First-principles data

compound, space group, method, modulus of elasticity in shear (isotropic) [GPa], Young's modulus (isotropic average) [GPa], isotropic Poisson's ratio, elastic stiffness constant C11 [GPa], elastic stiffness constant C12 [GPa], elastic stiffness constant C13 [GPa], measured
hcp dysprosium, P63/mmc, vdW-DF-cx, 26.1, 65.0, 0.247, 74.6, 22.0, 26.1, "shear modulus 25.4 GPa (hcp), Young's modulus 63.2 GPa (hexagonal, 298 K), Poisson's ratio 0.247 (polycrystal, 295 K), C11 74 GPa (hexagonal, single crystal, 298 K), C12 26.16 GPa (α, hcp, single crystal, 298 K, adiabatic), C13 21.8 GPa (single crystal)"
tetragonal calcium tungstate, -, B3LYP, 35.2, 91.4, 0.297, 136, 51.2, 46.1, "shear modulus 37 GPa, Young's modulus 96 GPa, Poisson's ratio 0.293 (tetragonal, 295 K, Hill average of measured adiabatic single-crystal elastic constants), C11 143 GPa (single crystal, 293 K), C12 55.4 GPa (single crystal, 293 K), C13 50.4 GPa (single crystal, 293 K)"
B1 Fe1 O4 Pb1, Pnma, B3LYP, 33.3, 84.2, 0.265, 49.9, 36.6, 53.8, -
β-HfB2O5, -, optB88-vdW, 141, 350, 0.246, 400, 141, 108, -
kagome-staircase nickel orthovanadate, -, r2SCAN+U, 70.7, 182, 0.287, 227, 94.2, 92.0, -
Ca1 Fe1 O6 Si2, C2/c, DFT-PBEsol, 59.9, 154, 0.283, 216, 73.6, 67.4, shear modulus 61 GPa (hedenbergite)
rutile zinc fluoride, -, revTPSS, 36.5, 98.4, 0.348, 126, 92.4, 90.1, "shear modulus 39.37 GPa (rutile, 296 K, Hill average from single-crystal elastic constants, ultrasonic pulse), Poisson's ratio 0.334 (rutile, 296 K, Hill average from single-crystal elastic constants, ultrasonic pulse), C11 125.5 GPa, C12 91.8 GPa, C13 83 GPa"
"Co3O4 (cobalt(II,III) oxide)", Fd-3m, DFT-PBE, 82.5, 218, 0.323, 300, 159, 159, "shear modulus 83.7 GPa (polycrystal, 295 K, resonant ultrasound spectroscopy), Young's modulus 219 GPa (polycrystal, 295 K, resonant ultrasound spectroscopy), Poisson's ratio 0.308 (polycrystal, 295 K, resonant ultrasound spectroscopy)"